GGA-PBEsol predicts that a 2D sheet of Sn₂SeSTe₂ has a N(E) within ~0.4 eV of E_F of 0.279 states/eV per atom. GGA-PBEsol predicts that neutral oxygen at an interstitial site in KSb₂ (Fd3̄m) (24 atoms per supercell) (remark: doubtful: the k-mesh, or the interpolation on it, may be too coarse) has a N(E) within ~0.4 eV of E_F of 0.283 states/eV per atom. PBE+D3(BJ) predicts that NbSe₂ (P6₃/mmc) has an a-axis lattice constant of 3.422 angstrom and a c-axis length of 24.29 angstrom. Experiment gives NbSe2 (P63/mmc) a = 3.44, c = 25.24 Å (4H, phase reported at Nb excess x 0.05-0.17). r²SCAN gives a neutral vacant scandium site in ScInO₃ (R32) (vs. pure elements, 40 atoms/cell) (remark: doubtful: it includes the strain energy of another functional's geometry) a formation energy E_f of 14.24 eV. LDA gives a sheet of HfZrSeS2O3 (remark: doubtful) a conduction band minimum below the vacuum level of 4.53 eV. PBE+D3(BJ) gives a 2D sheet of TaSe₂ (P6₃/mmc) (thickness of 2 layers) a WF of 5.40 eV. When TaSe2 (P63/mmc) is measured, the work function is 5.5 eV (film, 4 layers, in-situ ultraviolet photoemission). HSE gives CuPt-type GaInAs₂ a calculated bandgap energy of 0.50 eV. Measurements on Ga0.5In0.5As (alloy) find a band gap of 0.8 eV (polycrystal, 100 K, direct, n = 5e16 to 2.5e18 cm-3, photoconductivity). WC predicts that Si has a Hill shear modulus of 61.59 GPa, an E_Hill of 151.4 GPa, a single-crystal elastic constant C11 of 155.4 GPa, a single-crystal elastic constant C12 of 62.24 GPa, a single-crystal elastic constant C44 of 74.24 GPa and a Hill-averaged Poisson ratio of 0.230. In experiments on Si (Fd-3m), the shear modulus is 65 GPa, the Young's modulus is 179 GPa (single crystal, 298 K, whisker), the C11 is 166 GPa (single crystal, 300 K), the C12 is 64 GPa (cubic, single crystal, 298 K), the C44 is 79.6 GPa (single crystal, 298 K, adiabatic) and the Poisson's ratio is 0.23 (polycrystal). PET-MAD-S 1.6 (machine-learned potential) predicts that LuKF₄ (R3̄m) has a single-crystal elastic constant C44 of 31.44 GPa, a Hill-averaged Poisson ratio of 0.280, a polycrystalline longitudinal elastic wave velocity v_l of 4.372 km/s, a polycrystalline transverse sound velocity of 2.419 km/s and a θ_D from elastic constants of 323.4 K. GGA-PBE gives the SnCdLa₂O₆(001) surface (P2₁/c) (6.0 Å slab) an E_vac − E_VBM of 5.38 eV. PW91 predicts that WMoSi4 (P4/mmm) has a N(E) within ~0.2 eV of E_F of 0.083 states/eV per atom. vdW-DF-cx gives a sheet of Ge2SSe (P21/m) (1 layer) a conduction band minimum below the vacuum level of 3.37 eV. PBE+D3 gives a 2D sheet of GaInSeTe (P3m1) (thickness of 3 layers) (remark: doubtful) an E_vac − E_VBM of 4.74 eV. PBEsol+D3(BJ) predicts that Al₂GaSb₂As (P3m1) has a calculated energy gap between occupied and unoccupied states of 0.094 eV. PET-OMat-S (machine-learned potential) predicts that a neutral selenium-on-cadmium antisite defect in CdPd₅Se (P4/mmm) (vs. pure elements, 28 atoms/cell) has a formation energy E_f of 1.25 eV. HSE06@PBE predicts that the (10-10) surface of wurtzite GaN (P63mc) (11.2 Å film) has an E_vac − E_VBM of 6.51 eV. As measured, GaN (P63mc) has an ionisation energy of 7.5 eV (p-type; sum of electron affinity and band gap).